First-principles data

With r2SCAN meta-GGA, we obtain for Cd3Hg2Te5 [R3m] a volume of 35.3 Å³/atom.

With r2SCAN meta-GGA, we obtain for double perovskite LiLa2TaO6 a lattice constant a of 5.625 Å, a lattice constant b of 5.774 Å, a lattice constant c of 9.723 Å, a density of 7.214 g/cm³, a mean distance to the nearest neighbour of 2.084 Å and a β of the conventional cell of 125.0 °. When it is measured, a = 5.621, b = 5.776 Å (powder X-ray diffraction, on the paper's own axes).

With TM, we obtain for BaAg2P2 [I4/mmm, no. 139] (remark: doubtful: it includes the strain energy of another functional's geometry) a formation energy of -0.46 eV/atom.

Calculations on In3GaP2Sb2 [C2] (+1% biaxial strain in the (100) plane) with HSE06 hybrid DFT yield a volume of 28.7 Å³/atom.

Calculations on MnRe3Ga4Si4 [I4mm, no. 107] (-1.5% uniaxial strain along [110]) with PBEsol+DMFT yield a largest lasting moment of a d shell in the paramagnet of 0.114 μB, a largest instantaneous moment of a d shell of 1.757 μB and a mass enhancement of the quasiparticles of 1.087.

Calculations on A15 tungsten (-0.5% uniaxial strain along [110]) with r2SCAN meta-GGA yield a density of states within about 0.2 eV of the Fermi level of 0.285 states/eV per atom, an energy relative to the unstrained cell of 0.416 meV/atom and a uniaxial stress, positive in tension of -1.669 GPa.

Calculations on Cd2PbS2Te [P3m1] with r2SCAN meta-GGA yield a computed band gap of 0.81 eV.

With DFT (PBEsol), we obtain for Sr3CaRh4Sn4 [I4mm, no. 107] a density of states within about 0.4 eV of the Fermi level of 0.687 states/eV per atom, a shear modulus (Hill average) of 28.74 GPa, a Young's modulus (Hill average) of 73.04 GPa, a highest zone-centre vibration of the computed cell of 199.9 cm⁻¹, an energy of mixing from SrRhSn and CaRhSn in the P4/nmm structure of 2.823 meV/atom and a Poisson's ratio (Hill average) of 0.271.

Calculations on InAl3As4 [P3m1, no. 156] with PET-OMat-S (machine-learned potential) yield a volume of 24.9 Å³/atom.

Calculations on Ga3AlBAs5 [R3m] with HISS+SOC yield a computed smallest direct gap of 0.978 eV and a hole mass (harmonic mean over directions) of 0.182 m_e.

Calculations on Th4N4I3Br [I4mm] with PET-MAD-S 1.6 (machine-learned potential) yield a formation energy of -2.15 eV/atom.

Calculations on Na2In3Cl5 [C2/m] with BLYP yield a volume of 31.0 Å³/atom.

Calculations on CdSn3Se4 [P4/mmm, no. 123] (+3% shear strain between [100] and [001]) with PET-OMat-S (machine-learned potential) (remark: without LO-TO splitting) yield a highest zone-center phonon frequency of 140 cm-1.

With PET-MAD-S 1.6 (machine-learned potential), we obtain for MgZnPoTe [Cc, no. 9] a bulk modulus of 38 GPa.

Calculations on PtPdNi2Si2 [P4mm, no. 99] (-0.8% uniaxial strain along [001]) with DFT-LDA yield a volume of 12.2 Å³/atom.

Calculations on NbRu2Mo5 [I4/mmm, no. 139] with HSE06 hybrid DFT (remark: doubtful: it includes the strain energy of another functional's geometry) yield a formation energy of 0.12 eV/atom.

Calculations on Sr3Ga3Ge2SbO14 [P321] (-1.5% biaxial strain in the (0001) plane) with DFT (PBEsol) yield a computed smallest direct gap of 3.307 eV.

Calculations on beta-ditantalum hydride with SCAN yield a volume of 12.6 Å³/atom.

Calculations on Fr2ZnF4 [I4/mmm] with r2SCAN meta-GGA yield a lattice constant a of 4.325 Å, a lattice constant c of 14.94 Å, a density of 6.980 g/cm³ and a mean distance to the nearest neighbour of 2.331 Å.

With optB88-vdW, we obtain for BeZn4Se5 [I-4, no. 82] a computed smallest direct gap of 1.667 eV.

Calculations on BaTiAs2O8 [P-3, no. 147] with DFT (PBEsol) yield a computed smallest direct gap of 2.964 eV.

With OFR2, we obtain for Sn2Si7C [R3m, no. 160] (+0.75% biaxial strain in the (0001) plane) a density of states within about 0.2 eV of the Fermi level of 0.083 states/eV per atom.

With HSE06 hybrid DFT, we obtain for Cs2AgTlCl4F2 [I4/mmm, no. 139] (remark: doubtful: it includes the strain energy of another functional's geometry) an energy of mixing from Cs2AgTlF6 and Cs2AgTlCl6 in the Fm-3m structure of 22.64 meV/atom.

Calculations on Pt2ZnGa2 [P-3m1, no. 164] with HSE06 hybrid DFT yield a density of states within about 0.2 eV of the Fermi level of 0.232 states/eV per atom, a shear modulus (Hill average) of 50.25 GPa, a Young's modulus (Hill average) of 135.5 GPa, an elastic constant C11 of 202.5 GPa, an elastic constant C12 of 96.87 GPa and an elastic constant C13 of 125.6 GPa.

With r2SCAN+SOC, we obtain for W5Cu [P4/mmm, no. 123] a formation energy of 0.22 eV/atom.

Calculations on ZrSn2S2Se4 [P-3m1, no. 164] with DFT-LDA yield a volume of 23.3 Å³/atom.

Calculations on MgGaTlSe2Te2 [C2] (+1.5% shear strain between [001] and [010]) with DFT (PBEsol) yield an energy relative to the unstrained cell of 0.375 meV/atom and a shear stress of 0.269 GPa.

With r2SCAN meta-GGA, we obtain for Sn5S2SeTe2 [C2/m, no. 12] a density of 5.871 g/cm³, a mean distance to the nearest neighbour of 2.951 Å, a lattice constant a of 14.26 Å, a lattice constant b of 4.296 Å, a lattice constant c of 10.49 Å and a β of the conventional cell of 119.2 °.

Calculations on TiMo2Ru3 [P4/mmm, no. 123] with PET-OMAD-S (machine-learned potential) yield a formation energy of -0.13 eV/atom.

With r2SCAN meta-GGA, we obtain for HfTiO4 [Pmn21] a volume of 9.4 Å³/atom.

Calculations on La2ZnCd [Pmm2, no. 25] (on the lattice of La2ZnIn) with r2SCAN meta-GGA yield a computed band gap of 0.00 eV.

Calculations on Rb2PtSe2 [Immm, no. 71] (+1.2% biaxial strain in the (100) plane) with DFT (PBEsol) yield a lowest optical phonon at the zone centre (negative if imaginary) of 50.88 cm⁻¹, a mean electronic relative permittivity of 6.030 and a long-wavelength refractive index (mean over directions) of 2.456.